Computed values

Fe2VSe3 [P21/c] by DFT-HSE06 → atomic volume 23.9 Å^3/atom
CdZn2O3 [Cmc21] by r2SCAN+rVV10 → bulk modulus K 139 GPa
Ag2HgGeTe3S [Cm], Ni interstitial defect by the study of a defect (r2SCAN+rVV10, against HSE06's band edges) → E_f(defect) at EF = (EV + EC)/2 for the most favorable chemical potentials 1.63 eV, formation energy of the interstitial with the Fermi level at midgap, referenced to the pure element 0.98 eV
(210) ZrMoSi surface [Pnma] by DFT-r2SCAN (remark: on (210), N next to Mo and Zr, H to Mo) → Ea(NH3* dissociation, r2SCAN) 0.74 eV, r2SCAN transition-state energy for NH3 dissociation -0.433 eV
AgIn32As7P24 [Cmm2] by r2SCAN+rVV10 → magnetic moment per atom 0.00 Bohr magnetons per atom
Ti2WPd [P4/mmm], He interstitial defect by DFT-r2SCAN → He-induced change in net cell magnetic moment (one atom added) 0.00 Bohr magnetons
(0001) Fe7Pt6 surface [R-3m] by DFT-r2SCAN (remark: on the Pt side of (0001), S next to Fe and Pt, H to Pt) → EFS(H2S dissociation, adjacent fragments, r²SCAN) -1.64 eV
(131) VCr2C2 surface [Cmcm] by DFT-r2SCAN → surface energy σ 2.42 J/m²
SnGe7Te8 [R3m] by HSE06 with spin-orbit coupling → offset of the smallest direct gap above the band gap from the HSE06 hybrid functional with spin-orbit interaction 0.00 eV
CaTiO3 [P6_3/mmc] by DFT-HSE06 → theoretical smallest valence-to-conduction band separation at the same k-point 3.49 eV [lab value: CaTiO3 (orthorhombic perovskite, Pnma): smallest direct gap 3.5 eV (Gamma-Gamma, approximate)]
Au2InAl [P2_1/m] by DFT-r2SCAN → magnetic moment per atom 0.00 Bohr magnetons per atom
LiSnSbSe3 [P3m1] by DFT-HSE06 → theoretical smallest valence-to-conduction band separation at the same k-point 0.37 eV, theoretical Eg (with SOC) 0.27 eV
Y3MgZn4 [P4/mmm] by r2SCAN+rVV10 → area-weighted mean surface energy from the Wulff construction 1.27 J/m², relative area of the most exposed facet family in the Wulff construction 28 %, Wulff shape flatness 1, elongation of the crystal's equilibrium form 1.01, Wulff crystal sphericity 0.95, 5 nm particle formation energy -0.098 eV per atom
HfNb5C6 [C2/m], dilute-limit F incorporation by DFT-r2SCAN → E_sol(F_C) -2.92 eV, E_sol(F_C) at the solubility limit 1.61 eV, misfit volume of substitutional fluorine on the carbon sublattice 5.1 Å³
Ti3Tc2Al [P-3m1] by DFT-r2SCAN → bulk modulus K 182 GPa
Cu2Se3 [Fdd2] by DFT-HSE06 → magnetic moment per atom 0.00 Bohr magnetons per atom
Zr2N [P42/mnm], (211) surface by r2SCAN+rVV10 → vacuum work function 3.24 eV
EuTiO3 [Pm-3m] by DFT-r2SCAN (remark: the magnetic order is undecided) → magnetic moment per atom 0.00 Bohr magnetons per atom [lab value: EuTiO3 (I4/mcm): saturation moment per atom 1.386 μB (powder, in a saturating field, 1.3 K, saturation magnetisation above 1.4 T)]
monoclinic MoTe2 by r2SCAN+rVV10 → modulus of rigidity (G) 18 GPa, Young's modulus E 46 GPa
CaYBiSe4 [P2/m] by r2SCAN+rVV10 → ρ 5.47 g/cm^3, formation energy ΔEcp relative to the most competing phases 26 meV/atom, crystal binding energy relative to isolated atoms 4.43 eV per atom
(001) Zr3B4 surface [Immm] by DFT-r2SCAN → surface energy σ 1.63 J/m²
ThFe2Ge2 [I4/mmm] by DFT-r2SCAN → atomic volume 17.6 Å^3/atom
(21-30) MgBe4Te5 surface [P3m1] by r2SCAN+rVV10 → surface energy σ 0.44 J/m²
Tb4Cu4Ga8H [P2], no spin by DFT-r2SCAN (remark: 4f levels left out) → theoretical electronic band gap 0.00 eV